ZrCuTlSe3 (space group Cmcm) | hybrid DFT (HSE06) | volume 24.2 Å³/atom
MoPoO7Se (space group P3m1) | r²SCAN+D4 | volume 14.8 Å³/atom
Ti4MoB2 (space group P2/m) | DFT (r2SCAN) | volume 13.1 Å³/atom
SnMgAg2S4 (space group P2/m) | r²SCAN+rVV10 | volume 19.0 Å³/atom
ThSiTe (space group I4/mmm) | DFT (r2SCAN) | volume 26.9 Å³/atom
Hf2NiSi (space group Amm2) | DFT (r2SCAN) | volume 16.8 Å³/atom
Ti2ThO6 (space group C2/m) | DFT (r2SCAN) | volume 12.9 Å³/atom; vs observed: volume 12.84 Å³/atom (diffraction)
Ba2TaSbO6 (space group Fm-3m) | r²SCAN+rVV10 | volume 15.3 Å³/atom